Calculated properties

At the DFT-HSE06 level, a 2D sheet of SbScTe3 shows a theoretical smallest direct gap of 1.333 eV.

According to HSE06@PBE, 4H-ZnS in P63mc has a theoretical smallest direct gap of 3.353 eV. Experiment gives it a band gap of 3.85 eV (4H).

At the PBE+U level, cubic BaO3Ti shows a theoretical smallest direct gap of 2.249 eV. In experiments on it, the band gap is 3.41 eV (thermal gap from high-temperature equilibrium conductivity (above 600 C), conductivity minimum vs PO2).

According to LAK, Ca2PbBr6 (calcium lead bromide) in P-3m1, trigonal has a theoretical smallest direct gap of 4.041 eV.

According to HSE06@PBE, Zr3HfO8 (zirconium hafnium oxide) in Amm2, orthorhombic (+1.5% biaxial strain in the (001) plane) has a theoretical smallest direct gap of 5.960 eV.

At the rev-vdW-DF2 level, HfSSe in P2/m, monoclinic (+1.5% biaxial strain in the (100) plane) shows a theoretical smallest direct gap of 0.838 eV.

At the DFT-HSE06 level, ZnTe (zinc telluride) (+1.5% biaxial strain in the (001) plane) shows a theoretical smallest direct gap of 1.828 eV. As measured, unstrained ZnTe (F-43m) has a band gap of 2.26 eV (bulk).

At the HSE06@PBE level, Ge2N2O in Cmc2_1, orthorhombic (+1.2% uniaxial strain along [001]) shows a theoretical smallest direct gap of 4.049 eV.

At the PBE0@PBE level, Ge4SSe2Te in Pm, monoclinic (+2% uniaxial strain along [100]) shows a theoretical smallest direct gap of 1.873 eV.

According to DFT (LDA), Ga2In2Se3Te in P3m1, trigonal (remark: doubtful: the gap is so narrow that the bands may be crossed or inverted) has a theoretical smallest direct gap of 0.042 eV.

At the DFT-PBEsol level, ReO3-type O3W (+0.8% biaxial strain in the (111) plane) shows a theoretical smallest direct gap of 1.563 eV. Experimentally, unstrained O3W (P21/c) has a smallest direct gap of 3.5 eV (direct optical gap, photoelectrochemical).

At the mBJ level, MgZnIn4O8 in F-43m shows a theoretical smallest direct gap of 3.705 eV.

According to DFT-PBEsol, GeSiO4 in I-4 (+1% uniaxial strain along [001]) has a theoretical smallest direct gap of 4.783 eV.

According to DFT-PBE, MgZnO2 (magnesium zinc oxide) in P-4m2, tetragonal (+1% biaxial strain in the (001) plane) has a theoretical smallest direct gap of 1.893 eV. In the lab, MgZnO2 (alloy, P63mc) shows a band gap of 4.5 eV (film).

At the DFT-PBEsol level, GeMg3O6Zn2 in P3m1, trigonal shows a theoretical smallest direct gap of 1.268 eV.

At the HSE06@PBE level, a 2D sheet of Sb2Se3 shows a theoretical smallest direct gap of 1.350 eV.

At the DFT (LDA) level, O3Te in R-3c, rhombohedral (-1.5% biaxial strain in the (0001) plane) shows a theoretical smallest direct gap of 1.155 eV.

According to GFN1-xTB (tight binding), BN in P-6m2, hexagonal (at 2 GPa) has a theoretical smallest direct gap of 3.862 eV. As measured, BN (hexagonal (h-BN), P63/mmc) has a smallest direct gap of 6.4 eV (film, 300 K, photocurrent spectroscopy).

According to PBE0@PBE, S2SeZn3 in Imm2, orthorhombic (-2% biaxial strain in the (010) plane) has a theoretical smallest direct gap of 3.646 eV.

According to DFT-PBE, a 2D sheet of HfS2 (hafnium sulfide) (-2% uniaxial strain along a shortest lattice vector) has a theoretical smallest direct gap of 1.917 eV.

According to DFT (LDA), Sc2InN3 (scandium indium nitride) in P-3m1, trigonal has a theoretical smallest direct gap of 2.066 eV.

According to PBE0, Al5As4P in R3m, rhombohedral has a theoretical smallest direct gap of 3.576 eV.

According to DFT (LDA), rock-salt InN in Fm-3m has a theoretical smallest direct gap of 1.251 eV. Experiment gives InN (wurtzite, P63mc) a band gap of 0.69 eV (0 K).

At the DFT (LDA) level, GaN (gallium nitride) shows a theoretical smallest direct gap of 1.974 eV. When it is measured, the band gap is 3.4 eV (wurtzite, optical).

At the DFT-HSE06 level, cubic perovskite Br3CaCs in Pm-3m, cubic (at 1.5 GPa) shows a theoretical smallest direct gap of 5.917 eV.

According to PBE0@PBE, GaAlS3 (gallium aluminum sulfide) in Cc, monoclinic (-1.5% biaxial strain in the (001) plane) has a theoretical smallest direct gap of 4.120 eV.

According to DFT-HSE06, AsBaCd2P in P4mm, tetragonal has a theoretical smallest direct gap of 1.132 eV.

At the DFT-PBEsol level, MnAl2O4 spinel in Fd-3m (-2.4% biaxial strain in the (001) plane) shows a theoretical smallest direct gap of 2.259 eV.

At the HSE06@PBE level, GaAl3As4 (gallium aluminum arsenide) in Pm, monoclinic (+1.5% shear strain between [001] and [100]) shows a theoretical smallest direct gap of 1.736 eV. Measurements on unstrained Ga0.25Al0.75As (alloy, F-43m) find a smallest direct gap of 2.42 eV (300 K, Schottky barrier photoresponse).

At the PBE0@PBE level, In4SSe3 in P3m1, trigonal (+1.2% biaxial strain in the (0001) plane) shows a theoretical smallest direct gap of 1.324 eV.

At the optB88-vdW level, MoS3Se3W2 in Cm, monoclinic (-0.75% biaxial strain in the (001) plane) shows a theoretical smallest direct gap of 1.547 eV.

At the DFT-PBEsol level, C3GeSi2 in P3m1, trigonal shows a theoretical smallest direct gap of 3.160 eV.